Computed values

## YV2SbO6 [R3]
PBE+U results
net moment: 0.00 μB per atom

## PdNi₃ [Cmmm, no. 65]
LDA results
net moment: 0.55 μB per atom
expt.: Ni0.75Pd0.25 (alloy, Fm-3m): saturation moment per atom 0.59 μB

## NbTiO₄ [I4̄m2, no. 119]
r2SCAN results
net moment: 0.13 μB per atom

## VNiP [F4̄3m, no. 216], [001]–[110] shear strain: +3.6%
PBEsol results
net moment: 0.58 μB per atom

## Li₃Ti₄Cr₂O₁₃ [C2/m, no. 12]
r2SCAN results
net moment: 0.23 μB per atom

## ScSb₂FeO₆ [R3m, no. 160]
r2SCAN results
net moment: 0.50 μB per atom

## manganese sulfide (MnS) [P6₃/mmc, no. 194]
PW91 results
remark: not the ground state
net moment: 1.08 μB per atom

## Mn₃Co₆Ga₂Ge [P3̄m1, no. 164], uniaxial strain ε = -4.5% along [112̄0]
PBE results
remark: doubtful
net moment: 1.09 μB per atom

## MnFeGe [P63/mmc], +2.25% shear strain between [1-100] and [0001]
PBEsol results
net moment: 0.90 μB per atom

## La₂RuVO₆ [P4/mmm, no. 123], at p = 5 GPa
WC results
remark: doubtful
net moment: 0.11 μB per atom

## VAl3O6 [R3], +2% biaxial strain in the (0001) plane
PBE results
net moment: 0.20 μB per atom

## Fe₅Co₃ [C2/m, no. 12], (001) plane strained biaxially by +2.4%
PBEsol results
net moment: 2.25 μB per atom